Simulation summary

r2SCAN+SOC predicts that PuIn in P4/mmm has a net spin moment of 2.77 Bohr magnetons per atom.

r2SCAN+rVV10 gives As on the Sb site (site 4 of 5) in Al3Ga3PSb5 in Pmm2, orthorhombic (1/10 substitution) a substitution energy E_sub of -0.51 eV.

WC gives Y3Ca2LiS6 in C2/m, monoclinic a density of states within about 0.4 eV of the Fermi energy of 0.302 states/eV per atom and a maximum zone-centre vibrational frequency of the computational cell of 298.6 cm-1.

r2SCAN+rVV10 predicts that the (101) surface plane of trirutile-type lithium hexafluorogermanate (8.1 Å thin film) has an ionization potential (IP) of 9.30 eV.

hybrid DFT (HSE06) gives Al2In3P5 in C2, monoclinic a calculated Eg^dir of 2.405 eV. As measured, Al2In3P5 (alloy, P63mc) has a band gap of 2.23 eV (nanostructure, 300 K, photoluminescence).

WC predicts that a neutral Hf vacancy (site 2 of 2) in a sheet of TiHf3Se8 (36-atom supercell, elemental reference states) (remark: doubtful: it includes the strain energy of another functional's geometry) has a formation energy E_f of 7.24 eV.

DFT (r2SCAN) predicts that the (100) surface plane of AlAg in P4/mmm, tetragonal (12.8 Å thin film) has a WF of 4.13 eV.

r2SCAN-L gives PtSnS3Se in Cm, monoclinic (remark: doubtful: it includes the strain energy of another functional's geometry) a formation enthalpy of -0.46 eV atom⁻¹.

DFT (r2SCAN) predicts that Te on the S site (site 1 of 3) in CuY3SiS7 in P63, hexagonal (1/28 substitution) has a substitution energy E_sub of 1.81 eV.

DFT (PBEsol) gives Ni3Pt3Fe7Mn in P4mm, tetragonal a formation enthalpy of -0.02 eV atom⁻¹.

DFT (r2SCAN) gives the (100) surface of MgNiSn2 in Cmmm (6.9 Å film) a WF of 4.28 eV.

hybrid DFT (HSE06) gives Al substituting for Ga in Ba2RuIrGa6 in Fm-3m (1 in 24) a substitution energy E_sub of -0.01 eV.